WIrO4 (P-421m) was studied in DFT (PBEsol), where its formation energy equals -1.39 eV per atom.
L12 PtNi3 (Pm-3m) (on the lattice of PtCu3) was studied in DFT (PBE), where its mean distance to the nearest neighbour equals 2.637 Å and its mean distance from the Ni site to its 12 nearest neighbours equals 2.637 Å.
MgZn3S4 (P-43m) (-1% (111) biaxial strain) was studied in HSE06@PBE, where its theoretical band gap equals 3.39 eV. When Zn0.75Mg0.25S (alloy, P63mc) is measured, the band gap is 3.95 eV (film, 300 K, optical transmission).
Within MS2, GaBNSb (P-6m2) (fixed AlBNSb cell) is found to have a theoretical band gap of 0.00 eV.
TiSi3O8 (P-4m2) (Pmm2 ordering) was studied in r2SCAN+D3(BJ)-ATM, where its energy relative to the P-4m2 order equals 0.000 meV/atom.
Within DFT (PBE), AlIn2GaN2As2 (P2) (under uniaxial strain of +1.6% in the [010] direction, other dimensions fixed) is found to have a mean distance to the nearest neighbour of 2.194 Å, a shortest distance from In to its first shell of neighbours of 2.335 Å and a longest distance from In to its first shell of neighbours of 2.575 Å.
eta2-AlCu (P-1 symmetry prior to optimization) was studied in DFT (PBEsol), where its formation energy equals -0.23 eV per atom. In experiments on AlCu (C2/m), the formation enthalpy is -9.8 kcal/mol (298 K).
Within optB88-vdW, inverse perovskite La3InN (-3% biaxial strain parallel to (001), zero out-of-plane strain) is found to have a lowest optical phonon at the zone centre (negative if imaginary) of 80.61 cm⁻¹.
fluorite-type PtSn2 was studied in DFT (LDA) (remark: doubtful: it includes the strain energy of another functional's geometry), where its formation energy equals -0.44 eV per atom.
ZrTiSiGe (Pmmm) was studied in TPSS (remark: doubtful: it includes the strain energy of another functional's geometry), where its formation energy equals -0.58 eV per atom.
Within PET-OMAD-S (machine-learned potential), a sheet of PbSe (+4.8% biaxial strain in its plane) is found to have an energy relative to the unstrained cell of 44.98 meV/atom and a mean in-plane stress, positive in tension of 2.803 N/m.
Within AM05, RuFe3C4 (R3) (-2.25% biaxial strain parallel to (11-20), zero out-of-plane strain) (remark: doubtful: it includes the strain energy of another functional's geometry) is found to have an energy relative to the unstrained cell of 16.02 meV/atom.